With DFT (r2SCAN), we obtain for ordered SnS1.5Te0.5 (space group C2) (1.5 GPa) a volume per atom of 29.1 A^3/atom. With DFT (PBE), we obtain for Ga4Al2P3As3 (space group Cm) a conduction-band effective mass of 0.09 mₑ. With PBE+U, we obtain for NaVSi2O6 (space group C2/c) a highest spin moment of any atom of 1.890 μ_B. With DFT (PBEsol), we obtain for Au2In (space group P63/mmc) an average DOS within approximately ±0.2 eV of the Fermi level of 0.248 states/eV per atom. With DFT (r2SCAN), we obtain for ordered In0.4Ga0.2Al0.4Sb (space group Cm) (under biaxial strain of -3% in the (001) plane) a lattice constant a of 14.37 angstrom, a b of 4.333 angstrom, a lattice constant c of 11.01 angstrom, a ρ of 5.254 g/cc, a mean nearest-neighbor separation of 2.667 angstrom and a shortest Al–neighbor distance in the first coordination shell of 2.629 angstrom. In experiments on unstrained In0.5Ga0.5P (alloy, F-43m), the highest zone-centre phonon is 372 cm⁻¹ (infrared transmission). Calculations on ordered In0.5Ga0.5P (space group P3m1) (with the lattice vectors of InGaAs2) with DFT (PBEsol) (remark: without LO-TO splitting) yield a top zone-centre optical mode of 299 cm^-1. Calculations on YGaN2 (space group P-4m2) (uniaxial strain ε = +0.75% along [001]) with DFT (PBE) yield a volume per atom of 15.0 A^3/atom. With SevenNet-l3i5+D3(BJ) (machine-learned potential), we obtain for ordered Cd0.4Zn0.6Te (space group R3m) (remark: without LO-TO splitting) a top zone-centre optical mode of 183 cm^-1. Calculations on a two-dimensional (2D) nanosheet of ordered MgI1.25Br0.75 (in-plane ε_xx = ε_yy = +3%) with DFT (PBE) yield an energy difference ΔE with respect to the unstrained lattice of 9.273 meV/atom and an average in-plane stress (tensile positive) of 1.012 N/m. When Se (hexagonal, P3121) at ambient pressure is measured, the band gap is 1.74 eV (300 K, direct). With DFT (r2SCAN), we obtain for Se (space group C2/m) (6 GPa) a calculated band gap of 0.00 eV. Calculations on Cd5Sn (space group R32) with DFT (PBE) yield a lowest zone-centre optic mode frequency (negative when imaginary) of 25.89 cm^-1. With DFT (LDA), we obtain for ordered In0.5Ga0.5Sb (space group P3m1) ((0001) biaxial strain, ε_∥ = -3%, ε_⊥ = 0) a lowest zone-centre optic mode frequency (negative when imaginary) of 25.88 cm^-1. With DFT (LDA), we obtain for Ag2InSn (space group P3m1) (remark: doubtful) an average DOS within approximately ±0.2 eV of the Fermi level of 0.322 states/eV per atom. Experiment gives unstrained MgCl2 (P-3m1) a volume of 22.68 Å³/atom (diffraction). Calculations on MgCl2 (space group P42/mnm) (+1% biaxial strain in the (001) plane) with PBE+D3 yield a volume per atom of 22.8 A^3/atom. With DFT (PBEsol), we obtain for Ge3SSe2 (space group Immm) a bulk modulus of 70 GPa. With DFT (PBE), we obtain for Fe5Co4Pd (space group P4/mmm) a net spin moment of 2.12 μB/atom.